DFT results

Formula, Space group, Case, Theory, Remark, Highest Γ-point phonon frequency [cm^-1], lab value
WHfSe2Te2, P3m1, constrained to the VWSe2Te2 lattice, rVV10, without LO-TO splitting, 260, -
WGaCN, P3m1, -, DFT-PBEsol, without LO-TO splitting, 717, -
SnPb3O, Pm-3m, -, DFT (LDA), without LO-TO splitting, 111, -
27R-SiC, R3m, -3% uniaxial strain along [1-100], MEAM (force field), without LO-TO splitting, 1207, "unstrained SiC (3-layer polytype, F-43m): highest zone-centre phonon 795 cm⁻¹ (Raman)"
AlGaCu2O4, P-6m2, -, DFT-PBEsol, without LO-TO splitting, 819, -
Na2SICl3Br2, Fmm2, -, DFT-PBEsol, without LO-TO splitting, 336, -
Pd3Si2, R-3m, -, DFT-r2SCAN, without LO-TO splitting, 383, -
Y2O2BrI, P4mm, -, r²SCAN+D3(BJ), without LO-TO splitting, 531, -